First-principles data

When Sr2ZnO2Cl2 (I4/mmm) is measured, the band gap is 3.66 eV (powder, 295 K, diffuse reflectance). When Sr2ZnO2Cl2 in C2/m is calculated with mBJ, the calculated band-gap energy is 5.48 eV.

We ran HSE06 on IrPb4Rh in #123 and found that its calculated band-gap energy is 0.00 eV.

Measurements on unstrained GeV3 (A15, Pm-3n) find a band gap of 0 eV (a metal, no gap). We ran HSE06 on A15 GeV3 (-1.5% uniaxial strain along [110]) and found that its calculated band-gap energy is 0.00 eV.

When Mn8Sn in #139 (-1% uniaxial strain along [001]) is calculated with HSE06, the calculated band-gap energy is 0.00 eV.

Experiment gives unstrained SnV3 (A15, Pm-3n) a band gap of 0 eV (a metal, no gap). We ran GGA-PBEsol on D019 SnV3 (-1% biaxial strain in the (0001) plane) and found that its calculated band-gap energy is 0.00 eV.

When orthorhombic BeSiN2 in Pna21 (-2.4% uniaxial strain along [010], other dimensions held) is calculated with HSE06@PBE, the calculated band-gap energy is 6.32 eV.

When AgF6Ru in #148 (-2.4% uniaxial strain along [0001]) is calculated with r²SCAN, the calculated band-gap energy is 0.80 eV.

When As2CoRh in #31 is calculated with HSE06, the calculated band-gap energy is 0.00 eV.

We ran r²SCAN on HfGeSeTe3 in Cmc21 (at 6 GPa) and found that its calculated band-gap energy is 0.15 eV.

When Lu2MgSe6Si in #148 is calculated with GGA-PBEsol, the calculated band-gap energy is 0.75 eV.

We ran HSE03 on Co4GeSc5 in #123 (on the lattice of Sc5Co4Sn) (remark: doubtful: it relaxed to a cell whose proportions differ from the given one's by over 8%) and found that its calculated band-gap energy is 0.00 eV.

We ran TASK on Be3S3TeZn in #6 and found that its calculated band-gap energy is 2.27 eV.

We ran r²SCAN on HfGeO4 in Cmmm (-3.6% biaxial strain in the (100) plane, other dimensions held) and found that its calculated band-gap energy is 2.52 eV.

When AgAuMg in #107 is calculated with HSE06, the calculated band-gap energy is 0.00 eV.

In the lab, CeSF (tetragonal, PbFCl type, P4/nmm) shows an optical gap of 2.3 eV (diffuse reflectance). When cerium fluorosulfide (CeSF) in #194 is calculated with PBEsol+SOC, the calculated band-gap energy is 0.00 eV.

We ran HSE12 on Nb4WCr3N4 in Amm2 (+1% uniaxial strain along [100], other dimensions held) and found that its calculated band-gap energy is 0.00 eV.

In the lab, unstrained Bi2Se3 (R-3m) shows an optical gap of 0.29 eV (295 K, onset of interband absorption in infrared transmittance). When rhombohedral Bi2Se3 in R-3m (+1% uniaxial strain along [11-20]) is calculated with HSE06+D3, the calculated band-gap energy is 0.90 eV.

We ran TM on Co2Ga3InY4 in #8 (-1.5% uniaxial strain along [010]) and found that its calculated band-gap energy is 0.00 eV.

We ran AM05 on CGa2Sr4 in #141 and found that its calculated band-gap energy is 0.00 eV.

When CS2 in P42/mnm (+2.25% biaxial strain in the (001) plane, other dimensions held) is calculated with HSE06+D3, the calculated band-gap energy is 4.17 eV.

When C3H20Cl2N2O5Pt in #2 (at 0.5 GPa) is calculated with GW (G0W0 from r2SCAN), the calculated band-gap energy is 4.73 eV.

When tetracobalt nitride (Co4N) in #221 (at 8 GPa) is calculated with LDA, the calculated band-gap energy is 0.00 eV.

We ran HSE06+D3(BJ) on As7BiS12 in #6 (+0.8% biaxial strain in the (010) plane) and found that its calculated band-gap energy is 1.58 eV.

When IrNi3Ge2Si2 in Pm (+2.4% uniaxial strain along [001]) is calculated with r2SCAN+rVV10, the calculated band-gap energy is 0.00 eV.

When Hg3Mg2Te5 in #119 (+0.8% biaxial strain in the (001) plane) is calculated with WC, the calculated band-gap energy is 0.46 eV.

When Se8Ta3W in #187 is calculated with HSE06, the calculated band-gap energy is 0.00 eV.

In experiments on MoTe2 (P63/mmc), the band gap is 0.88 eV (2H, 300 K, infrared measurement at ambient conditions). When 2H-MoTe2 in P63/mmc is calculated with rev-vdW-DF2, the calculated band-gap energy is 0.73 eV.

We ran MGGAC on Zn2VSe4 in I-4 and found that its calculated band-gap energy is 0.00 eV.

We ran HSE03 on Ti6CoAg in I4/mmm and found that its calculated band-gap energy is 0.00 eV.

We ran HSE06 on rubidium dibromoiodide (RbIBr2) in #166 (+2.4% uniaxial strain along [0001]) and found that its calculated band-gap energy is 3.00 eV.

We ran GGA-PBEsol on Au2In3Ni6Pd in #156 and found that its calculated band-gap energy is 0.00 eV.

We ran r2SCAN+rVV10 on CrTe6Ti3 in #148 and found that its calculated band-gap energy is 0.00 eV.